First-principles data

formula & symmetry & system & functional & remark & bulk modulus B$_{0}$ [GPa] & lab value \\
\hline
GaInBP$_{3}$ & Imm2 & - & PET-OMat-S (machine-learned potential) & - & 88 & - \\
scheelite-type calcium wolframate & - & - & GGA-PBEsol & - & 81 & bulk modulus 77.28 GPa (tetragonal, 295 K, Hill average of measured adiabatic single-crystal elastic constants) \\
YLaS$_{2}$ & P4/mmm & - & GGA-PBEsol & - & 95 & - \\
Mg$_{2}$BaAs$_{2}$ & C2/m & - & GGA-PBEsol & - & 49 & - \\
BaCu2S2 & I4/mmm & - & GGA-PBEsol & - & 77 & - \\
SnPb$_{2}$S$_{2}$Se & P-3m1 & - & rev-vdW-DF2 & - & 51 & - \\
hcp scandium & P6$_{3}$/mmc & at 6 gigapascals & PET-OMAD-S (machine-learned potential) & - & 66 & Sc (hexagonal, P63/mmc) at ambient pressure: bulk modulus 56.6 GPa \\
Mo$_{2}$TiB$_{6}$ & R-3m & - & PET-OMAD-S (machine-learned potential) & - & 249 & - \\
hcp elemental magnesium & P6$_{3}$/mmc & - & GGA-PBEsol & - & 38 & bulk modulus 32.5 GPa (hcp, powder, 300 K, in situ X-ray diffraction under pressure) \\
rock-salt calcium monoselenide & - & - & GGA-PBEsol & - & 52 & bulk modulus 51 GPa (equation of state) \\
VNb$_{2}$B$_{6}$ & R-3m & - & PET-OMAD-S (machine-learned potential) & - & 245 & - \\
ordered Cd$_{0.5}$Hg$_{0.5}$Te & P-4m2 & - & GGA-PBEsol & - & 41 & - \\
B2 ruthenium monosilicide & - & - & GGA-PBEsol & - & 277 & - \\
rutile tin(IV) oxide & P4$_{2}$/mnm & -3% biaxial strain parallel to (001) & GGA-PBEsol & - & 231 & unstrained SnO2 (cassiterite (rutile structure), P42/mnm): bulk modulus 212.3 GPa (298 K, adiabatic) \\
rock-salt lanthanum monoarsenide & Fm-3m & - & GGA-PBEsol & - & 71 & bulk modulus 92 GPa \\
NbCo2Al & P4/mmm & - & SevenNet-0 (machine-learned potential) & - & 223 & - \\
TiTaWC3 & I4mm & - & GGA-PBEsol & - & 332 & - \\
rock-salt BaTe & Fm-3m & -2% biaxial strain in the (001) plane & GGA-PBEsol & - & 38 & unstrained BaTe (Fm-3m): bulk modulus 29.4 GPa \\
C54 titanium disilicide & - & at 12 gigapascals & GGA-PBEsol & - & 202 & TiSi2 (Fddd) at ambient pressure: bulk modulus 148.9 GPa (single crystal, Hill average of Nakamura's measured elastic constants) \\
MoHfN$_{2}$ & P-6m2 & - & SevenNet-0 (machine-learned potential) & - & 426 & - \\
B2AlP2As & P3m1 & - & MACE-MPA-0 (machine-learned potential) & doubtful: it relaxed to a cell whose proportions differ from the given one's by over 8% & 92 & - \\
Hf3ZrN4 & P-6m2 & - & GGA-PBEsol & - & 276 & - \\
6H-carborundum & - & - & GGA-PBEsol & - & 222 & bulk modulus 222 GPa (6H, ceramic, representative of fully dense polycrystal) \\
zinc-blende CdSe & F-43m & at 4 GPa & GGA-PBEsol & - & 70 & CdSe (P63mc) at ambient pressure: bulk modulus 53 GPa \\